[PBEsol] Nb₅WC₃ (P3m1): lowest zone-centre optic mode frequency (negative when imaginary) = 62.84 cm⁻¹, phonon-induced electrical resistivity parallel to the basal plane at 300 K = 24.42 μΩ·cm, c-axis resistivity due to electron-phonon scattering at 300 K = 23.06 μΩ·cm, dimensionless electron–phonon coupling λ_el-ph = 0.267, electronic mean free path ℓ at 300 K = 9.715 nm
[optB88-vdW] CdI2-type SiS2 (P-3m1), +2.25% uniaxial strain along [11-20]: elastic strain energy = 5.066 meV/atom, uniaxial tensile stress (negative in compression) = 3.726 GPa
[PBEsol] Rb₂NaLiTe₂ (P-4m2) (remark: without LO-TO splitting): highest phonon wavenumber at q = 0 (without LO–TO splitting) = 259 cm⁻¹
[rSCAN] Pt2AuZn3 (P4/mmm): ΔE_f = -0.48 eV per atom
[MACE-MPA-0 (machine-learned potential)] Ba₂TaSnO₆ (P4/mmm): lowest zone-centre optic mode frequency (negative when imaginary) = -57.78 cm⁻¹
[HSEsol] MgPb₂ZnSe₄ (P-42m), using the MgCd₂ZnSe₄ cell parameters: calculated smallest valence-to-conduction band gap at the same k-point = 1.021 eV
[LDA] CrIr₅ (P-62m): mean density of states in a window of roughly ±0.2 eV centred on E_F = 0.802 states/eV per atom
[HSE06] MgIn₂SnO₆ (R3), -0.5% uniaxial deformation along [1-100]: calculated E_gap = 3.47 eV
[PBEsol+D3(BJ)] KGeBi (R3m) (remark: doubtful: it includes the strain energy of another functional's geometry): ΔE_f = -0.18 eV per atom
[rev-vdW-DF2] Pd₂AuIn (P4/mmm): average volume per atom = 16.7 Å³/atom
[HSE06] CuAu-ordered AgInS₂: calculated E_gap = 1.37 eV [experimental value: AgInS2 (I-42d): band gap = 1.86 eV (300 K, polarized electroreflectance)]
[r2SCAN] Sc₄In₃N₇ (R-3m): orientationally averaged effective hole mass (harmonic average) = 0.425 m_e
[PET-OMat-S (machine-learned potential)] AuSnBi (P3m1): ΔE_f = -0.06 eV per atom
[SevenNet-0 (machine-learned potential)] YSc₃Al₄Pb₄ (Cm): ΔE_f = -0.29 eV per atom
[PBEsol] Zr3TiO8 (P-43m), -1.6% biaxial strain in the (001) plane: static ε_r = 30.7
[r2SCAN] VIrPb (F-43m): conduction-band effective mass = 0.46 m_e